At the DFT-PBEsol level, the (010) surface of TiTa (Cmmm) (4.6 Å film) shows a workfunction of 4.12 eV.
At the DFT-PBEsol level, the (1 1 0) tetragonal ordered CdS₀.₅Se₀.₅ surface (P4/mmm, No. 123) (slab thickness = 11.1 Å) shows a workfunction of 5.17 eV.
According to rev-vdW-DF2, a sheet of 2H graphite (C) (N = 3 layers) (remark: doubtful) has a workfunction of 4.47 eV. In the lab, C (graphene, P63/mmc) shows a work function of 4.5 eV (monolayer, UPS).
According to PBE+D3(BJ), a sheet of monoclinic Ta₂MoReS₈ (Cm, No. 8) (N = 2 layers) has a workfunction of 5.47 eV.
At the DFT (LDA) level, a sheet of orthorhombic MnOF (Pnma, No. 62) (1L) shows a workfunction of 6.95 eV.
According to DFT-PBEsol, the (1 0 0) tetragonal MoGeSi surface (I4mm, No. 107) (slab thickness = 6.5 Å) has a workfunction of 4.72 eV.
According to DFT (LDA), the (112̄0) trigonal Al₂Cu surface (P3̄m1, No. 164) (slab thickness = 5.7 Å) has a workfunction of 4.60 eV.
According to PBE+D3, a sheet of tetragonal SnCuO₂ (P4mm, No. 99) (N = 2 layers) (remark: doubtful) has a workfunction of 5.19 eV.
At the DFT-r2SCAN level, the (11-20) surface of TiS (P-6m2) (11.3 Å film) shows a workfunction of 3.47 eV.
According to DFT-PBEsol, a (010) film of MgAl5 (about 7 Å thick ({110} on the underlying cubic axes), with Si for the outermost Al) has a workfunction of 3.92 eV.
At the DFT-PBEsol level, the (110) surface of CsCl-type RhIn (Pm-3m) (6.8 Å film) shows a workfunction of 4.67 eV.
At the DFT (LDA) level, the (1 0 0) tetragonal Co₂NiSi₆ surface (I4/mmm, No. 139) (slab thickness = 3.8 Å) shows a workfunction of 4.89 eV.
At the DFT-PBEsol level, a (001) film of Ag (film thickness ~10 Å) shows a workfunction of 4.32 eV.
At the DFT-PBEsol level, a (11-20) film of PdAu (~7 Å slab cut parallel to {110} of the cubic parent structure, with Ni occupying the outermost Pd sites) shows a workfunction of 5.05 eV.
At the PBE+D3(BJ) level, a sheet of monoclinic Ta₂PdSe₆ (C2/m, No. 12) (N = 2 layers) shows a workfunction of 5.11 eV.
According to DFT-PBE, the (0 0 1) monoclinic Fe₂Pt₃Ni surface (P2/m, No. 10) (slab thickness = 6.6 Å) has a workfunction of 5.10 eV.
At the DFT-PBE level, the (0 1 0) orthorhombic NbPt₂ surface (Immm, No. 71) (slab thickness = 9.9 Å) shows a workfunction of 4.42 eV.
At the DFT-PBEsol level, the (1 1 0) rocksalt CdO surface (slab thickness = 6.7 Å) shows a workfunction of 5.06 eV.
According to DFT-PBEsol, the (11-20) surface of ZrTiNbN3 (P3m1) (6.2 Å film) has a workfunction of 3.10 eV.
At the DFT (LDA) level, a (100) film of ordered Hf₀.₅Ti₀.₅Si (around 7 Å in thickness, indices relative to the ordered structure's axes, outermost Ti exchanged for Ta) shows a workfunction of 4.21 eV.
According to DFT (LDA), a sheet of TiSnS₂Se₂ has a workfunction of 6.08 eV.
At the DFT-PBEsol level, the (1 0 1) tetragonal AgAu surface (P4/mmm, No. 123) (slab thickness = 14.1 Å) shows a workfunction of 4.92 eV.
At the r2SCAN+D3(BJ) level, a sheet of 3R-NbS2 (R3m) (4 layers) shows a workfunction of 6.26 eV.
At the rev-vdW-DF2 level, a sheet of orthorhombic GeC (Imm2, No. 44) (N = 2 layers) (remark: doubtful) shows a workfunction of 5.24 eV.
At the DFT-PBEsol level, the (110) surface of CrFeRh2 (Pmmm) (4.2 Å film) (remark: doubtful) shows a workfunction of 4.97 eV.
According to DFT-PBEsol, a (001) film of Si₂C₃ (approx. thickness 8 Å, Ge instead of the outermost Si) has a workfunction of 4.78 eV.
At the LDA+SOC level, a sheet of TaWTe₃S (remark: doubtful) shows a workfunction of 5.29 eV.
At the DFT-PBE level, the (010) surface of Ta4V (Fmmm) (4.6 Å film) shows a workfunction of 4.12 eV.
According to DFT (LDA), the (0 0 1) monoclinic CoNiSi₂ surface (P2₁, No. 4) (slab thickness = 13.3 Å) has a workfunction of 5.01 eV.
According to DFT-PBEsol, the (0 0 1) surface plane of lautite (CuAsS) (slab thickness = 5.4 Å) has a workfunction of 4.71 eV.
At the DFT-PBE level, the (112̄0) rhombohedral C₃Si₅ surface (R3m, No. 160) (slab thickness = 7.9 Å) shows a workfunction of 4.74 eV.
According to PBE+D3(BJ), a sheet of 1T'-MoTe₂ (N = 2 layers) has a workfunction of 4.43 eV. In experiments on MoTe2 (1T' (monoclinic), P21/m), the work function is 4.5 eV (film, UPS).